Calculated properties

MgCdS2 in P4/mmm, (110) surface, 10.6 Å film by PBEsol => E_surf 0.40 J m⁻²
trigonal InGaP₂(112̄0) surface in P3m1, 4.0 Å thick by LDA => computed minimum direct energy gap 1.914 eV [experimental value: bulk Ga0.5In0.5P (alloy, F-43m): band gap 1.9 eV (298 K, direct, random alloy (disordered Ga/In))]
In2GaAl3P6 in Cm by PBE => orientationally averaged effective hole mass (harmonic average) 0.255 m_e, shear modulus (VRH average) 41.31 GPa, VRH-averaged elastic modulus E 104.3 GPa, highest zone-center phonon frequency of the computed cell 409.3 cm-1, ΔE_mix vs. R3m GaAlP₂ and R3m InAlP₂ -1.240 meV atom⁻¹
sulphotsumoite (Bi₃Te₂S), phosphorus replacing sulfur, 1 of 6 replaced by PBE+D3(BJ) => ΔE_sub 1.31 eV
SrF2, (111) film, about 10 Å thick, with Cl for the outermost F by LDA (VWN) => computed bandgap energy 4.95 eV
tetragonal silver(I,III) oxide(001) surface, 6.9 Å thick by PBE (remark: doubtful: it includes the strain energy of another functional's geometry) => E_surf 0.62 J m⁻²
monoclinic InGaAl₂N₄ in Cm by PBEsol => a-axis length 11.89 angstrom, b lattice parameter 3.223 angstrom, c 11.22 angstrom
beta-LiPb(110) surface in Pm3̄m, 17.6 Å thick by r2SCAN => vacuum work function 3.67 eV
rhombohedral Ga₂AsSb in R3m, silicon replacing antimony (site 2 of 2), 1 of 8 replaced by LDA => density of states N(E) averaged over approximately E_F ± 0.4 eV 0.123 states/eV per atom
BeZnO2 in I-42d, (110) surface, 7.5 Å film by PBEsol => E_surf 1.25 J m⁻²
cubic Rb₂SbCl₆ in Fm3̄m by PBEsol => density of states N(E) averaged over approximately E_F ± 0.2 eV 0.354 states/eV per atom
manganese aluminum germanide, thin (001)-oriented layer, approximately 12 Å thick, with Mg on the outermost Al sites by PBEsol => density of states N(E) averaged over approximately E_F ± 0.2 eV 0.395 states/eV per atom, DOS spin polarization near E_F 14.50 %, largest local magnetic moment (spin contribution) 1.886 Bohr magnetons
α-tin monoxide, ultrathin sheet, 2-layer slab by LDA => computed bandgap energy 1.02 eV [experimental value: SnO (P4/nmm): optical gap 4.2 eV (nanostructure, 1 layer, electron energy-loss onset)]
A15 Nb₃Os in Pm3̄n by PBE => a-axis length 5.157 angstrom [experimental value: a = 5.136 Å (Cr3Si type (A15))]
rhombohedral InGaS₂ in R3m, ultrathin sheet, 3-layer slab by PBE+D3(BJ) (remark: doubtful) => ionization potential (IP) 5.46 eV
rhombohedral PdPtF₆ in R3̄ by PBE => a-axis length 5.265 angstrom, c 14.41 angstrom, theoretical density 5.985 g/cm³, mean nearest-neighbor separation 2.011 angstrom, minimum atomic pair distance r_min 1.993 angstrom [experimental value: a = 5.038, c = 14.316 Å (single crystal, X-ray diffraction)]